Computed values

According to BEEF-vdW, cubic Nb8AlCo3Mo4 (Pm-3m, #221) has a density of states within about 0.4 eV of the Fermi level of 0.795 states/eV per atom, a spin polarisation near the Fermi level of 14.59 % and a largest spin moment on one atom of 1.015 μB.

According to DFT-LDA, monoclinic Ti4NbMo3Fe4 (P2/m, #10) has a density of states within about 0.4 eV of the Fermi level of 1.121 states/eV per atom.

At the HSE12s level, triclinic C12H12N2S2 (P-1, #2) (at 3 GPa) shows a calculated smallest direct gap of 3.394 eV and a hole mass (harmonic mean over directions) of 1.497 m_e.

According to SevenNet-0 (machine-learned potential), Co3PdNi4 (C2/m) (+2% biaxial strain in the (100) plane, other dimensions held) has an energy relative to the unstrained cell of 12.20 meV/atom and a mean in-plane stress, positive in tension of 8.155 GPa.

At the r2SCAN meta-GGA level, tetragonal Hf2RhHg3 (P4mm, #99) (remark: doubtful: two programs disagree under PBEsol) shows a refractive index at 589 nm of 3.291 and an extinction coefficient at 193 nm of 1.997.

According to r2SCAN meta-GGA, orthorhombic CrAu5 (Cmmm, #65) (-3.6% [010] uniaxial strain, lateral dimensions fixed) has a density of states within about 0.2 eV of the Fermi level of 0.306 states/eV per atom, a spin polarisation near the Fermi level of -6.92 % and a largest spin moment on one atom of 3.854 μB.

At the AM05 level, trigonal Pd9AuSn2 (P-3m1, #164) shows a density of states within about 0.4 eV of the Fermi level of 0.502 states/eV per atom.

According to r2SCAN meta-GGA, monoclinic Sr2LaNbO6 (C2/m, #12) has a bulk modulus of 133 GPa.

At the LAK level, R-Nb2O5 (C2/m, #12) ((010) in-plane biaxial strain of -1%) shows a calculated smallest direct gap of 3.524 eV. When unstrained Nb2O5 (orthorhombic, Pbam) is measured, the band gap is 3.5 eV.

At the r2SCAN meta-GGA level, tetragonal FeTi2Si2 (P4/mbm, #127) shows a density of states within about 0.2 eV of the Fermi level of 0.444 states/eV per atom, a spin polarisation near the Fermi level of -19.71 % and a largest spin moment on one atom of 2.270 μB.

At the r2SCAN meta-GGA level, VRh (P4/mmm) (at 3 GPa) shows a volume of 13.2 Å³ per atom. As measured, VRh (P4/mmm) at ambient pressure has a volume of 13.58 Å³/atom (diffraction).

At the r2SCAN meta-GGA level, orthorhombic MgY2O4 (Cmce, #64) shows an electron effective mass of 1.18 electron masses.

At the r2SCAN meta-GGA level, Hf2MoC2N (Imm2) shows a density of states within about 0.2 eV of the Fermi level of 0.354 states/eV per atom.

At the r2SCAN meta-GGA level, BaSrHf2O6 (P4/mmm) shows an electron effective mass of 0.48 electron masses.

According to HSE06 hybrid DFT, CsYHgSe3 (Cmcm) (+0.75% uniaxial strain along [010]) has a volume of 32.3 Å³ per atom. Experiment gives unstrained CsYHgSe3 (Cmcm) a volume of 30.65 Å³/atom (153 K, diffraction).

At the MACE-MPA-0 (machine-learned potential) level, tetragonal Ti3TaRu3Co (P4mm, #99) shows a volume of 14.6 Å³ per atom.